Crystal	Space group	Theory	Atomic volume [Å³/atom]	expt.
cubic bismuth monotelluride	#216	DFT-LDA	43.6	BiTe (P-3m1): volume = 33.89 Å³/atom (diffraction)